DFT results

Formula, Symmetry, System, Theory, Remark, Result, expt.
GaAlPSb, "P3m1, No. 156", -, DFT (PBE), -, computed smallest direct gap 0.181 eV, -
YGa2, "P6/mmm, No. 191", -, DFT (PBEsol), -, "average DOS within approximately ±0.2 eV of the Fermi level 0.412 states/eV per atom; Fermi-surface average of v_F 6.383 10⁵ m/s; unscreened plasma energy averaged over polarisation directions 4.891 eV; ω_p (basal plane) 5.151 eV; Drude plasma frequency for light polarized along c 4.324 eV; bulk resistivity × MFP, directional mean 14.32 10⁻¹⁶ Ω m²", -
rock-salt NbC, "Fm-3m, No. 225", 5 GPa, DFT (PBE), -, average DOS within approximately ±0.2 eV of the Fermi level 0.366 states/eV per atom; Fermi-surface average of v_F 8.142 10⁵ m/s, -
Na2Te, "Fm-3m, No. 225", -, DFT (PBEsol), -, G_Hill 11.70 GPa; VRH Young's modulus 29.45 GPa; second-order elastic constant C11 34.40 GPa; second-order elastic constant C12 13.27 GPa; second-order elastic constant C44 12.53 GPa, -
Mg2Si, "Fm-3m, No. 225", -, HSE06 hybrid DFT, -, computed electronic band gap 0.6 eV, band gap = 0.77 eV (cubic)
hcp Re, P63/mmc, at 8 GPa, PET-OMAD-S (machine-learned potential), -, G_Hill 146.8 GPa; VRH Young's modulus 388.1 GPa; second-order elastic constant C11 557.1 GPa; second-order elastic constant C12 262.8 GPa; second-order elastic constant C13 266.6 GPa; second-order elastic constant C33 567.0 GPa, "Re (P63/mmc) at ambient pressure: shear modulus = 176 GPa (polycrystal, 293 K), C12 = 273 GPa (single crystal), C13 = 206 GPa (single crystal, 298 K); Re (hcp, P63/mmc) at ambient pressure: Young's modulus = 460 GPa (293 K), C11 = 617.73 GPa (single crystal, 298 K, adiabatic); Re (hexagonal, P63/mmc) at ambient pressure: C33 = 683.5 GPa (single crystal, 298 K)"
SrSi, "Cmcm, No. 63", -, DFT (PBE), doubtful, Fermi-surface average of v_F 3.590 10⁵ m/s, -
Al3P2As, "P3m1, No. 156", -, PET-OMAD-S (machine-learned potential), -, G_Hill 40.10 GPa; VRH Young's modulus 102.7 GPa; second-order elastic constant C11 140.3 GPa; second-order elastic constant C12 52.10 GPa; second-order elastic constant C13 42.14 GPa; second-order elastic constant C33 147.6 GPa, -